Simulation summary

compound, space group, system, functional, remark, result, observed
ordered Mg0.75Zn0.25O, R-3m, at 9 GPa, PBEsol, -, cell volume per atom 9.0 Å^3/atom, -
zinc metastannate (ZnSnO3), C2/m, -, MACE-MPA-0+D3(BJ) (machine-learned potential), -, formation energy from the elements -1.75 eV/atom, -
SnSi5, C2/m, +1.5% biaxial strain in the (100) plane, LDA, -, strain energy per atom 5.406 meV/atom; half-trace of the in-plane stress tensor (compression negative) 2.620 GPa, -
PtNiSi, P63/mmc, -, PBE, -, a 3.999 Å; lattice constant c 5.564 Å; mass density 12.15 g/cm3; average nearest-neighbour interatomic distance 2.438 Å, -
zincblende gallium phosphide, -, -, TPSS, -, isotropic Poisson ratio (VRH) 0.228; empirical Vickers hardness estimate 7.959 GPa; longitudinal sound speed in the polycrystalline material 6.071 km s⁻¹; transverse wave speed cT in a polycrystalline solid 3.604 km s⁻¹; Debye temperature (elastic) 433.4 K, "Poisson's ratio = 0.244 (isotropic average of measured elastic constants), Knoop hardness = 950 kgf/mm² (zinc-blende), longitudinal speed of sound = 6.32 km/s (298 K), transverse speed of sound = 3.75 km/s, Debye temperature = 456 K (zincblende)"
ordered W0.25Mo0.75S2, Pmm2, "+2% biaxial strain in the (010) plane, other dimensions held", PBE+D3(BJ), -, CBM effective mass 0.63 m0, -
ordered In0.5Ga0.5Se, I222, +2.4% biaxial strain in the (001) plane, r²SCAN, -, strain energy per atom 5.614 meV/atom; half-trace of the in-plane stress tensor (compression negative) 1.451 GPa, -
Sb2TaNbS8, -, "sheet, -1% biaxial strain in its plane", PBE, doubtful, work function φ 5.59 eV, -
Gd2FeRh5B2, P4/mbm, -, PBE+U, -, maximum site-projected spin moment 6.920 Bohr magnetons, -
HfVN2, P4/mmm, "-3.6% uniaxial strain along [100], other dimensions held", r²SCAN, not the ground state, magnetic moment per atom 0.49 μB per atom, -
fcc nickel, -, -, PBE, -, c44 131.8 GPa; maximum site-projected spin moment 0.656 Bohr magnetons, "C44 = 125 GPa (cubic, single crystal, 298 K), ordered moment = 0.62 μB (for Ni, neutron scattering)"
titanium orthosilicate (TiSiO4), Cmmm, -1.5% biaxial strain in the (001) plane, vdW-DF-cx, -, strain energy per atom 5.899 meV/atom; half-trace of the in-plane stress tensor (compression negative) -7.110 GPa, -
ordered K0.4Na0.6Cl, I4/mmm, -, r²SCAN, -, cell volume per atom 26.1 Å^3/atom, -
Hf2ZrNbO8, C222, -, MACE-MPA-0 (machine-learned potential), -, Voigt–Reuss–Hill shear modulus 43.10 GPa; isotropic Young's modulus in the Voigt–Reuss–Hill (VRH) scheme 117.8 GPa; isotropic Poisson ratio (VRH) 0.367; longitudinal sound speed in the polycrystalline material 5.610 km s⁻¹; transverse wave speed cT in a polycrystalline solid 2.571 km s⁻¹; Debye temperature (elastic) 356.2 K, -
Hg2Nb2O7, Fd-3m, -, MACE-MPA-0 (machine-learned potential), -, cell volume per atom 13.8 Å^3/atom, -
AgCu5Sn2, Pm, +1% biaxial strain in the (010) plane, PET-MAD-S 1.6 (machine-learned potential), -, strain energy per atom 1.285 meV/atom; half-trace of the in-plane stress tensor (compression negative) 1.293 GPa, -
zinc selenide (ZnSe), R3m, on the lattice of ZnS, mBJ, -, CBM effective mass 0.20 m0, "unstrained ZnSe (F-43m): electron mass = 0.16 m_e (298 K, density-of-states)"
Au2PdInSn4, P2/m, -, r²SCAN, -, cell volume per atom 23.7 Å^3/atom, -
ferroelectric lithium niobate, R3c, at 3 GPa, SevenNet-0+D3(BJ) (machine-learned potential), without LO-TO splitting, highest-frequency Γ mode without LO–TO splitting 858 cm^-1, "LiNbO3 (R-3) at ambient pressure: highest zone-centre phonon = 738 cm⁻¹ (powder, Raman scattering)"
MgSiAs2, P3m1, -, MACE-MPA-0 (machine-learned potential), -, minimum optical phonon frequency ω_min at the Γ point (imaginary modes negative) 63.38 cm^-1, -
Au2PbPSb, Amm2, +3.6% uniaxial strain along [010], PBEsol, -, "near-Fermi-level density of states (DOS, window half-width ≈ 0.2 eV) 0.364 states/eV per atom; strain energy per atom 6.552 meV/atom; uniaxial normal stress (compression negative) 2.181 GPa", -
ordered Na0.5Li0.5MnO2, P2, -, SevenNet-0+D3(BJ) (machine-learned potential), -, bulk elastic modulus 99 GPa, -
K2BrI, P4/mmm, +2.25% shear strain between [100] and [001], PBE, -, ε(0) 12.3, -
ordered HgS0.5Se0.25Te0.25, P3m1, -3% biaxial strain in the (11-20) plane, PBE, -, out-of-plane strain normal to (11-20) 3.566 %, -